{"formula": "α-CsCl", "sg": "Pm-3m", "xc": "GGA-PBE", "remark": "without LO-TO splitting", "top optical phonon [cm⁻¹]": 75, "measured": "CsCl (Pm-3m): highest zone-centre phonon = 101 cm⁻¹ (film, far-infrared transmission)"}
{"formula": "LiF2H", "sg": "R-3m", "case": "+2% biaxial strain in the (0001) plane", "xc": "GGA-PBE", "remark": "doubtful; without LO-TO splitting", "top optical phonon [cm⁻¹]": 1610}